Calculated properties

Measurements on unstrained VCrO4 (Cmcm) find a volume of 11.38 Å³/atom (diffraction). With DFT (PBE), we obtain for VCrO4-III (uniaxial [001] strain of -1%) a V/N of 11.8 Å^3/atom.

When Pt3Fe (Pm-3m) is measured, the ordered moment is 3.3 μB (for Fe, in the phase with alternating ferromagnetic (110) sheets, on a bulk sample). Calculations on isoferroplatinum (Pt3Fe) with DFT (PBE) (remark: not the ground state) yield a DOS within ~0.2 eV of E_F of 1.063 states/eV per atom, a Fermi-surface average of v_F of 3.030 10⁵ m/s, a spin polarisation in the vicinity of the Fermi level of -37.51 % and a max. atomic spin moment m_s of 3.183 μ_B.

Calculations on orthorhombic Sn2Au2CuAg (Immm) with DFT (PBE) yield a unit-cell edge length a of 4.048 angstrom, a unit-cell parameter b of 4.282 angstrom, a length of lattice vector c of 13.78 angstrom, a ρ of 11.17 g/cm³, an average nearest-neighbour interatomic distance of 2.780 angstrom and a shortest bond length from Sn to its first coordination sphere of 2.781 angstrom.

With HSE06 hybrid DFT, we obtain for Si5GeN8 (Pm) a calculated minimum vertical band gap of 5.834 eV.